r2SCAN+rVV10 gives Ta on the Hf site (Ta(Hf)) in monoclinic HfMo2O8 (No. 15) (1 in every 4 substituted) (remark: doubtful: it includes the strain energy of another functional's geometry) a substitution energy of 2.67 eV.
r2SCAN meta-GGA gives the (101) surface of Ta4CoSi (P4/mcc) (7.7 Å film) a surface energy of 2.91 J/m².
HISS gives a 2D sheet of Mg2MnCl6 a calculated widest gap near the Fermi level of 6.080 eV, a calculated gap between filled and empty levels of 6.080 eV and a largest spin moment on one atom of 4.645 μB.
r2SCAN+rVV10 predicts that V6CrMo4In (No. 44) has a density of states within about 0.4 eV of the Fermi level of 0.768 states/eV per atom and an energy of mixing from V6Cr5In and V6Mo5In in the Immm structure of 6.325 meV/atom.
BEEF-vdW predicts that SrCo2Al9 (No. 191) has a density of states within about 0.4 eV of the Fermi level of 0.212 states/eV per atom.
r2SCAN meta-GGA predicts that the (010) surface plane of alpha-OsP4 (t_film = 18.7 Å) has a calculated band gap of 0.60 eV. When bulk OsP4 (r, CdP4 type, P21/c) is measured, the band gap is 0.4 eV (powder, 300 to 500 K, thermal gap, twice the resistivity activation energy, resistivity vs temperature).
TM predicts that the (110) surface plane of InGaAsSb (No. 99) (t_film = 10.8 Å) has a work function of 4.23 eV.
MACE-MPA-0+D3(BJ) (machine-learned potential) predicts that Cs2ScCoBr6 (No. 164) has a bulk modulus of 14 GPa.
r2SCAN meta-GGA predicts that MgHg2Se3 (No. 8) has a bulk modulus of 50 GPa.
DFT-LDA gives Mg6YTi (P4/mmm) a density of states within about 0.4 eV of the Fermi level of 0.953 states/eV per atom, a spin polarisation near the Fermi level of 1.92 % and a largest spin moment on one atom of 0.662 μB.
DFT (PBEsol) gives Li3ClI2 (No. 44) a bulk modulus of 19 GPa.
MVS gives P on the C site (P(C)) (site 1 of 2) in Hf5C4O (No. 12) (1 in every 12 substituted) a density of states within about 0.4 eV of the Fermi level of 0.204 states/eV per atom.
DFT (PBEsol) gives Sn2SiTe2SeS (Cm) (remark: doubtful: the cell and its end members may not have kept one structure) an energy of mixing from Sn2SiSe3S and Sn2SiTe3S in the Cm structure of 23.7 meV/atom.
vdW-DF2 predicts that Mo on the vanadium site (Mo(V)) in kagome-staircase Ni3V2O8 (1 in every 4 substituted) has a calculated widest gap near the Fermi level of 0.569 eV and a calculated gap between filled and empty levels of 0.000 eV. Experiment gives undoped Ni3V2O8 (Kagome staircase, commensurate antiferromagnetic state, Cmce) a band gap of 2.35 eV (single crystal, 1.6 K, optical absorption).
PBEsol+DMFT gives Ga on the Au site (Ga(Au)) in ScCo4Au (No. 216) (1 in every 4 substituted) a largest lasting moment of a d shell in the paramagnet of 0.781 μB and a largest instantaneous moment of a d shell of 1.573 μB.
HISS predicts that Fe substituting for Mn in Y2MnSe4 (I41/amd) (1 in 4) (remark: doubtful) has a calculated widest gap near the Fermi level of 1.995 eV and a calculated gap between filled and empty levels of 1.995 eV.